Formula; Space group; System; Functional; Remark; Result; measured
tetragonal CsCuO; I4/mmm; -; r²SCAN; -; "elastic constant C33 51.59 GPa; elastic constant C44 5.04 GPa; Poisson's ratio (Hill average) 0.344; longitudinal speed of sound in a polycrystal 2.895 km/s; transverse speed of sound in a polycrystal 1.413 km/s; elastic Debye temperature 162.8 K"; -
trigonal B4P3As; P3m1; [11-20]–[1-100] shear strain: +3.6%; PET-OMat-S (machine-learned potential); -; "energy relative to the unstrained cell 7.259 meV/atom; shear stress 5.255 GPa"; -
PtNiAl2; Pm-3m; -; HSE; -; density of states within about 0.4 eV of the Fermi level 0.281 states/eV per atom; -
hexagonal neptunium nitride; P63mc; -; DFT-LDA; -; volume 17.2 Å³/atom; -
trigonal Sn3Ge12Pb; P3m1; -; BLYP; -; formation energy 0.08 eV/atom; -
monoclinic Ba2YZrO6; C2/m; -; OFR2; doubtful: it includes the strain energy of another functional's geometry; formation energy -3.15 eV/atom; -
HgTi2C; R-3m; -; MS0; -; "density of states within about 0.2 eV of the Fermi level 0.459 states/eV per atom; mean Fermi velocity 3.909 10⁵ m/s"; -
triclinic CdPb5S2Se4; P1; fixed CdHg5S2Se4 cell; r²SCAN; -; "mean distance to the nearest neighbour 2.730 Å; mean distance from the Pb site to its 4 nearest neighbours 2.911 Å"; -
tetragonal Ti2MnFePd2Al2; P-4m2; -; DFT-LDA; -; magnetic moment 0.03 μB/atom; -
tetragonal TiRu2Ni3Al4; P4mm; -; r²SCAN; -; density of states within about 0.2 eV of the Fermi level 0.441 states/eV per atom; -
PbCr2O5; P21/m; -; HSE; not the ground state; "computed smallest direct gap 2.464 eV; largest spin moment on one atom 1.662 μB"; -
C6Al2Cl10N2S4; P-1; at 1.5 GPa; DFT-LDA; -; computed band gap 0.83 eV; -
monoclinic gallium antimonate; C2/m; [010]–[001] shear strain: +2.25%; HSE12; -; computed band gap 3.73 eV; -
monoclinic ordered HfZr0.25Ti0.75O; Cm; (010) plane strained biaxially by -0.8%; TM; -; density of states within about 0.4 eV of the Fermi level 0.336 states/eV per atom; -
tetragonal Pt4AgZn3; I4/mmm; -; SevenNet-l3i5 (machine-learned potential); -; formation energy -0.44 eV/atom; -
hexagonal Sc6RuSe2; P-62m; P = 12 GPa; DFT-LDA; -; density of states within about 0.2 eV of the Fermi level 0.899 states/eV per atom; -
trigonal SnCd3STe3; P3m1; -; HSE; -; "density 5.309 g/cm³; mean distance to the nearest neighbour 2.770 Å; lattice constant a 4.721 Å; lattice constant c 14.11 Å; mean distance from the Sn site to its 4 nearest neighbours 2.799 Å"; -
M'-yttrium tantalate; P2/c; -; r²SCAN; -; computed band gap 4.53 eV; optical gap = 5.1 eV (at an unstated temperature, from absorption and luminescence, on a powder)
orthorhombic Nb2PtLi3; Pmm2; fixed Nb2PtPd3 cell; OFR2; -; density of states within about 0.2 eV of the Fermi level 0.655 states/eV per atom; -
rhombohedral BAl6As6Sb; R3m; fixed BAl6P6Sb cell; r²SCAN; -; "mean distance to the nearest neighbour 2.325 Å; mean distance from the As site to its first shell of neighbours 2.343 Å"; -
tetragonal BaMo2O4; I41/amd; -; r²SCAN; -; volume 14.4 Å³/atom; -
monoclinic CuZnAlSe3; Cm; -; r²SCAN; doubtful; hole mass (harmonic mean over directions) 0.887 m_e; -
tetragonal TiAg; P4/mmm; -; rev-vdW-DF2; -; volume 16.6 Å³/atom; volume = 17.17 Å³/atom (diffraction)
trigonal Co3Pd2Ni3; P3m1; -; AM05; doubtful: it includes the strain energy of another functional's geometry; formation energy 0.08 eV/atom; -